Calculated properties

Formula  Symmetry  Case  Functional  Remark  Result  expt.
TiPdSi2  Pmc21  (010) surface, 14.3 Å film  MACE-MPA-0 (machine-learned potential)  -  specific surface energy 1.36 J/m^2  -
(11-20)-oriented TaGe2Sb surface  #160  slab thickness = 5.5 Å  DFT-PBE  -  density of electronic states g(E) within roughly 0.2 eV on either side of the Fermi level 0.568 states/eV per atom  -
Pb  -  (001) film, about 7 Å thick, with Bi for the outermost Pb  DFT-PBEsol  -  density of electronic states g(E) within roughly 0.2 eV on either side of the Fermi level 0.646 states/eV per atom  -
PdTiMoSe6  #8  2D form, 1 layer thick  DFT (LDA)  doubtful  density of electronic states g(E) within roughly 0.2 eV on either side of the Fermi level 0.181 states/eV per atom  -
Li4TaBiNbVO12  #146  -  DFT-PBEsol  -  C33 232.7 GPa; C44 55.71 GPa; highest Γ-point phonon frequency of the simulation cell 875.1 cm⁻¹; mixing energy relative to Li4TaBiNb2O12 and Li4TaBiV2O12 in the R3 structure 3.658 meV atom⁻¹; ν (Hill average) 0.261; polycrystalline longitudinal elastic wave velocity v_l 5.719 km/s  -
Au2Pb  #141  -  DFT-PBE  -  calculated bandgap energy 0.00 eV  Au2Pb (Fd-3m): band gap = 0 eV (a metal, no gap)
ZrSnS2Se2  #10  Se-site Cl, doped with 25% chlorine, biaxially strained by +3% in the ordered crystal's own (100) plane  PBE+D3(BJ)  -  density of electronic states g(E) within roughly 0.4 eV on either side of the Fermi level 0.205 states/eV per atom  -
MgCdTe2  R3m  -  HSE06@PBE  -  calculated E_g^dir 2.023 eV  -
ordered Mg0.5Zn0.5Te  #115  Zn-site Ga, 1 in every 8 substituted  DFT-PBEsol  -  ΔE_sub 1.03 eV  -
BaSe3  #113  neutral Se-site vacancy (6-fold site), 32 atoms/cell  DFT-r2SCAN  -  average outward relaxation of the first-neighbor shell around the defect -0.718 angstrom; largest displacement of a host atom 0.785 angstrom  -
Si3H  -  sheet, with Cl for the outermost H  DFT-HSE06  -  electron affinity (EA) 4.54 eV  -
A15 Nb3Al  #223  -  SCAN  doubtful: it includes the strain energy of another functional's geometry  formation energy from the elements -0.23 eV per atom  formation enthalpy = -77 kJ/mol (powder, 298 K, Knudsen effusion vapour pressure)
ScTaO4  #119  -  DFT-r2SCAN  -  calculated bandgap energy 3.21 eV  -
Ga4AlSb5  Cm  neutral Sb vacancy (site 3 of 5), 30-atom cell  DFT-PBE  -  average outward relaxation of the first-neighbor shell around the defect -0.216 angstrom; largest displacement of a host atom 0.666 angstrom  -
(10-11)-oriented Sn4As3 surface  #166  slab thickness = 7.0 Å  PET-MAD-S 1.6 (machine-learned potential)  -  specific surface energy 0.53 J/m^2  -
(110)-oriented 3C-Ag surface  -  slab thickness = 8.5 Å  DFT (LDA)  -  work function Φ 4.64 eV  work function = 4.52 eV (single crystal, (110) face, photoelectric)